First-principles data

PET-OMat-S (machine-learned potential) predicts that CuPt-ordered In2PAs in R3m (+1% biaxial strain in the (0001) plane) has an average volume per atom of 28.5 Å³ per atom.
BLYP gives chalcopyrite AGS in I-42d (pressurized to 1 GPa) an average volume per atom of 23.1 Å³ per atom. Experimentally, AgGaS2 (I-42d) at ambient pressure has a volume of 21.15 Å³/atom (diffraction).
PBEsol gives ZrC (zirconium monocarbide) in P63mc a direction-averaged hole mass m_h (harmonic mean) of 1.018 m_e.
CHGNet 0.3.0 (machine-learned potential) predicts that GaO3Sc in R32 (under biaxial strain of +2% in the (0001) plane, other dimensions fixed) has an E_strain of 12.28 meV atom⁻¹ and a mean biaxial stress (tension positive) of 8.594 GPa.